DFT results

PbBi2S4 [R-3m] / evGW@r2SCAN / computed E_g: 1.27 eV
NpSe2 [P4/nmm] / HISS / computed E_g: 0.00 eV
B4N3P [Amm2] / HSE03 / computed E_g: 1.20 eV
trititanium tetranitride (Ti3N4) [#62], lattice parameters set to Zr3N4 values / hybrid DFT (HSE06) (remark: doubtful: a control may not isolate what it is meant to, or may not be quite as described) / computed E_g: 1.95 eV; vs measured: unstrained Ti3N4 (phase not stated): optical gap 0.93 eV
Co3CuNb2 [#166], +2% equibiaxial strain in (10-10) / DFT-PBEsol / computed E_g: 0.00 eV
TiCu2Ga5 [I4/mmm], +1% biaxial strain in the (001) plane, other dimensions held / DFT (r2SCAN) / computed E_g: 0.00 eV
ZnSb2SeSCl2 [Cm] / r2SCANh / computed E_g: 1.87 eV
In5LaSr4 [#123] / hybrid DFT (HSE06) / computed E_g: 0.00 eV
B2O9S2 [#5], (001) biaxial strain, ε_∥ = +1.5%, ε_⊥ = 0 / mTASK / computed E_g: 10.11 eV
cubic Ba2BiO6Ta [#225], 5 GPa / hybrid DFT (HSE06) / computed E_g: 3.59 eV; vs measured: Ba2BiO6Ta (R-3): band gap 3.2 eV (film, 40 nm, optical absorption)
Sc5Pb4 [C2/m] / r2SCAN+SOC / computed E_g: 0.00 eV
RbAgSiCl6 [P312] / TASK / computed E_g: 4.30 eV
O12Sn3SrTi4 [#38], 16 GPa / DFT (LDA) / computed E_g: 0.70 eV
Na2Se3Si [#36], -1% equibiaxial strain in (001) / M08-HX / computed E_g: 5.20 eV
strontium molybdate(VI) (SrMoO4) [#15], lattice parameters set to HgMoO4 values / hybrid DFT (HSE06) / computed E_g: 4.42 eV
Mg2SrTe3 [#164] / HSE12s / computed E_g: 1.72 eV
cubic GaS8V4 / WC / computed E_g: 0.00 eV; vs measured: band gap 0.26 eV (cubic lacunar spinel, single crystal, 300 K, infrared reflectivity)
Ca4SnTe5 [I4/mmm], at 4.5 GPa / hybrid DFT (HSE06) / computed E_g: 0.78 eV
WNb10 [C2/m], on the lattice of WMo10 / hybrid DFT (HSE06) / computed E_g: 0.00 eV
Ge2MnY [#63] / DFT (r2SCAN) (remark: not the ground state) / computed E_g: 0.00 eV
Al7Au2Y3 [#166] / hybrid DFT (HSE06) / computed E_g: 0.00 eV
OSb3Se3 [#176] / WC / computed E_g: 0.00 eV
C2Hf3Sb [#194], +1.5% equibiaxial strain in (0001) / HSE12s / computed E_g: 0.00 eV
AsO2 [C2/c] / M06-HF / computed E_g: 10.15 eV